compound	space group	measured	functional	remark	result
monoclinic Sn₃Te₂Cl₂	C2/m	-	r2SCAN+rVV10 shifted to the HSE06 gap	-	n(0) 3.59; clamped-ion dielectric permittivity ε(∞) 12.9; n at 589 nm 4.25; Δn(λ → ∞) 1.324; optical birefringence at 589 nm 1.993; direct absorption onset at α = 1 μm⁻¹ 1.13 eV
orthorhombic RbCuUSe₃	Cmcm	-	r2SCAN+rVV10	-	magnitude of the U spin magnetic moment with spin-orbit coupling 1.88 μ_B; total spin magnetic moment with spin-orbit coupling 1.90 μB per formula unit
rhombohedral CsLi₂ErI₆	R3̄	-	r2SCAN+rVV10	-	electron effective mass in the ab plane 1.4 m_0; electron effective mass along c 13 m_0
triclinic NiNb₂Te₂O₁₀	P1̄	-	r2SCAN+U shifted to the HSE06 gap	-	real part of the refractive index at 589 nm with the electric field 34° off the a axis 2.17; index of refraction at 589 nm for light polarized 54° from the c-axis 2.29; n(589 nm) at 42° from the b axis 2.36
triclinic Ag₄GeO₄	P1̄	-	r2SCAN shifted to the HSE06 gap	-	n(0) 2.35; clamped-ion dielectric permittivity ε(∞) 5.53; n at 589 nm 2.51; Δn(λ → ∞) 0.050; optical birefringence at 589 nm 0.088; direct absorption onset at α = 1 μm⁻¹ 1.47 eV
rhombohedral Cs₆OBr₄	R3̄c	-	r2SCAN+rVV10	-	ΔE_f -1.83 eV per atom
rhombohedral Na₂Ca₃Ta₂O₉	R32	-	r2SCAN with spin–orbit coupling	-	SOC-induced valence-band spin splitting 0.00 meV; spin-orbit-induced spin splitting in the conduction band 0.00 meV
tetragonal Li₂Mg₂RuPdSn₂	P4̄m2	-	DFT-r2SCAN	-	DOS at E_F 0.44 per eV per atom
tetragonal CaTaIr₂	P4/mmm	-	DFT-r2SCAN	-	wavelength of the dip in R(λ) 610 nm; reflectance at the local minimum of the reflection spectrum 46 %
triclinic Sm₃CBr₅	P1̄	-	r2SCAN+rVV10	4f levels left out	calculated E_gap 0.55 eV
tetragonal LaNiAs₂	I4̄m2	-	DFT-r2SCAN	-	shear modulus of elasticity 60.0 GPa; modulus of elasticity in tension 150 GPa; ν 0.25; theoretical density 7.03 g/cm3; bulk modulus 99.1 GPa; universal anisotropy factor A_U 0.12
orthorhombic La₃GeS₆	Cmc2₁	-	r2SCAN+rVV10	-	sulfur 3p occupation number per atom 4.6; S 3p-band center vs. VBM (occupied states) -3.19 eV
tetragonal Sr₃TiIrO₇	I4mm	-	DFT-r2SCAN	-	K_0 158 GPa
tetragonal ZrTiNi	P4/nmm	-	DFT-r2SCAN	-	L* (CIELAB colour) 77; color coordinate a* 2; CIELAB b* 1; chroma in the CIE L*a*b* colour space 3
tetragonal TaNi₉Sn₂	P4/mmm	-	DFT-r2SCAN	-	mean atoms-in-molecules (AIM) charge on Ta 1.36 e; mean atoms-in-molecules (AIM) charge on Ni -0.27 e; mean atoms-in-molecules (AIM) charge on Sn 0.54 e
rhombohedral Mn₄FeCo₁₀Si₅	R3̄m	-	DFT-r2SCAN	metallic, and in good metals electrons carry most of the heat	B/G 1.85; longitudinal wave speed c_L 7.29 km/s; transverse speed of sound 4.09 km/s; average speed of sound 4.55 km/s; T_Debye 611 K; minimum phonon thermal conductivity 1.8 W m-1 K-1
cubic Sr₂TaWO₆	Fm3̄m	-	r2SCAN+U	-	theoretical density 7.95 g/cm3
orthorhombic La₂GaGe	Amm2	-	DFT-r2SCAN	-	average interband ε₂ between 800 and 2500 nm 17
monoclinic CdSO₄·H₂O	P2₁/c	-	DFT-HSE06	-	calculated E_gap 5.62 eV
tetragonal CmZnAl₃	I4mm	-	DFT-r2SCAN	-	DOS at E_F 0.35 per eV per atom
rhombohedral LiAmS₂	R3̄m	-	DFT-r2SCAN	-	N(E_F) including spin-orbit coupling 0.55 per eV per atom
orthorhombic Y₆AuIn₅	Cmmm	-	DFT-r2SCAN	-	⟨V_Bader⟩(Y) 18.0 Å3; ⟨V_Bader⟩(Au) 33.2 Å3; ⟨V_Bader⟩(In) 34.2 Å3
monoclinic AgTe	C2/m	-	r2SCAN+rVV10	-	average interband ε₂ between 800 and 2500 nm 12
tetragonal CuHg₂BS₄	I4̄	-	r2SCAN with spin–orbit coupling	-	SOC-induced valence-band spin splitting 1 meV; spin-splitting parameter α of the valence band 0.10 eV Å; spin-orbit-induced spin splitting in the conduction band 0.00 meV
Y3Mn2Ga9	Immm	-	DFT-r2SCAN	-	mean atomic volume 18.0 Å^3/atom
triclinic PdClF₂	P1	-	DFT-r2SCAN	-	mean atoms-in-molecules (AIM) charge on Pd 1.39 e; mean atoms-in-molecules (AIM) charge on Cl -0.21 e; mean atoms-in-molecules (AIM) charge on F -0.59 e
orthorhombic NbWCo	Fddd	-	DFT-r2SCAN	-	average interband ε₂ between 800 and 2500 nm 57
tetragonal ordered Mg₀.₅Zn₀.₅Pt	P4/mmm	-	DFT-r2SCAN	-	imaginary part of the dielectric constant due to interband transitions at 3 eV 11; imaginary part of the dielectric constant due to interband transitions at 5 eV 6.3
monoclinic KSb	P2₁/c	density 3.571 g/cm³ (LiAs type, single crystal, X-ray density, X-ray diffraction)	r2SCAN+rVV10	-	shear modulus of elasticity 8.1 GPa; modulus of elasticity in tension 21.0 GPa; ν 0.30; theoretical density 3.56 g/cm3; bulk modulus 17.8 GPa; universal anisotropy factor A_U 1.4
orthorhombic GeSbSe	Pnna	-	r2SCAN+rVV10	-	calculated smallest direct gap including spin–orbit coupling (SOC) 1.35 eV
tetragonal BaRhPdSi₂	I4̄m2	-	DFT-r2SCAN	-	EFG V_zz (Ba) -9.68 ×10²¹ V/m²; quadrupole asymmetry parameter for barium 0.00; abs(C_Q) for Ba 55.3 MHz; position of the highest-frequency peak in the barium NQR spectrum 27.6 MHz; EFG V_zz (Rh) -1.91 ×10²¹ V/m²; quadrupole asymmetry parameter for rhodium 0.00
GdPS	Pnma	volume 20.23 Å³/atom (diffraction)	DFT-r2SCAN	-	mean atomic volume 20.6 Å^3/atom